{"formula": "orthorhombic ordered Cs1.5K1.5OBr", "sg": "Fmmm, #69", "case": "on the lattice of Cs3Rb3O2Br2", "xc": "GGA-PBE", "computed band gap [eV]": 0.29}
{"formula": "Co3Ni2Si10", "sg": "C2/m", "xc": "GGA-PBEsol", "minimum first-shell distance around Si [angstrom]": 2.259, "longest Si–X distance (X = first-shell neighbor) [angstrom]": 2.678}
{"formula": "tetragonal CsAg2Fe2F7", "sg": "I4/mmm, #139", "xc": "PBE+U", "lattice parameter a [angstrom]": 4.304, "lattice parameter c [angstrom]": 20.35}
{"formula": "wurtzite magnesium oxide", "xc": "SevenNet-l3i5 (machine-learned potential)", "volume [Å^3/atom]": 12.2, "measured": "MgO (Fm-3m): volume = 9.34 Å³/atom (diffraction)"}
{"formula": "monoclinic ordered Hf0.5Zr0.25Ti0.25Si", "sg": "Pm, #6", "case": "+1.5% biaxial strain in the (100) plane", "xc": "GGA-PBEsol", "longest Hf–X distance (X = first-shell neighbor) [angstrom]": 2.915, "strain along the (100) plane normal [%]": -0.786}
{"formula": "tetragonal Hf2TiSiO8", "sg": "I-4m2, #119", "xc": "GGA-PBE", "hole effective mass (harmonic mean over directions) [m0]": 4.149}
{"formula": "Hf3W3Ga2", "sg": "R32", "xc": "PET-OMat-S (machine-learned potential)", "remark": "without LO-TO splitting", "highest Γ-point phonon frequency [cm^-1]": 222}
{"formula": "trigonal Cd2PI", "sg": "P3m1, #156", "case": "+1% uniaxial strain along [11-20]", "xc": "GGA-PBEsol", "volume [Å^3/atom]": 31.1}